Calculated properties

amorphous Ga2O3 (a-Ga2O3), O atom (neighbours Ga at 1.86 Å (which has 4 O), Ga at 1.87 Å (3 O), Ga at 1.91 Å (4 O); 3.36 Å from the defect) at an O vacancy holding one H (charge 0; as H on metal; the missing O was bonded to 3 Ga; nearest metals Ga at 1.7 Å, Ga at 2.0 Å, Ga at 2.2 Å, Ga at 3.0 Å and Ga at 3.4 Å) | LAK on r²SCAN geometries (remark: a learned potential made the glass; this form is never the stable one in HSE06) | s-orbital spin population in the atom's PAW sphere: 0.008 electrons | p spin population ρp inside the atom's PAW sphere: 0.063 electrons
interstitial H in loosely packed, low-density amorphous InGaZnO4 (5.53 g/cm³), Δμ = 0 relative to ½H2, EF = CBM, sample 4 with 168 atoms | HISS (remark: a learned potential made the glass; not checked against measurements) | ΔEf(q = -1) at the lowest-energy site, with q = -1 limited to the hydride: 0.08 eV
Al(dmap)I2 adsorbed on Al/Ni-terminated NiAl(110), dmap: 1-dimethylamino-2-propoxide | rev-vdW-DF2 (remark: a bond is so stretched that an adsorbate may be little more than its pieces; some starts fell apart, so it may be short-lived) | ΔZPE_ads: -0.01 eV | sum of net atomic Bader charges over the adsorbate: -0.37 e | work function change upon adsorption at one adsorbate per 1.64 nm²: -0.79 eV | upper end of the adsorbate's harmonic vibrational spectrum: 3056 1/cm
gas-phase dissociation Me2NNH2 → CH3NNH2 + CH3, parent molecule: 1,1-dimethylhydrazine | PBE0-D3(BJ)//ωB97X-D3(BJ) (remark: not checked against measurements) | dissociation energy at 0 K: 2.54 eV
V_O defect in the vicinity of the polar-face 4H-SiC/nitrided SiO2 interface, 3.9 Å into the amorphous SiO2 from interface 1, the Si face, (0001), of 4H-SiC against nitrided SiO2, at a site bonded to 2 Si, Fermi level at the VBM of 4H-SiC, against O2 molecules | HISS (remark: one site in one model; not converged with the cell's size; not checked against measurements) | defect formation energy E_f for q = +2: 4.90 eV
P at the Σ3(112)[1-10] symmetric tilt GB in fcc Rh, solute coverage 1.41 atoms/nm² | PBEsol (remark: the same calculation in r2SCAN missed its lab check) | ΔE_seg of the lowest-energy segregation site vs. the most stable bulk Rh site (negative = favourable): -1.29 eV
Sr4Bi3 (I-43d) | r²SCAN (remark: without dispersion, so weakly bound layers or chains may lie too far apart) | cell length a: 10.169 Å; vs observed: a = 10.101 Å (diffraction)
amorphous mixed oxide of indium, gallium and zinc in the atomic proportions 3:1:1, O atom (bonded to 4 In; 3.07 Å from the defect) at interstitial H (charge +1; as a hydroxyl; nearest metals In at 2.5 Å, Zn at 2.6 Å, In at 2.8 Å, In at 2.8 Å and Zn at 2.8 Å) | r²SCAN (remark: not checked against measurements; a learned potential made the glass; includes a lasting rearrangement of the glass; without the cell's charged background, about 0.2 eV higher per unit of positive charge; with the core hole its sign may differ) | initial-state ΔBE(O 1s) vs. the O mean in the defect-free film: 0.04 eV | O 1s binding energy shift in the initial-state approximation, relative to the same atom without the defect: 0.14 eV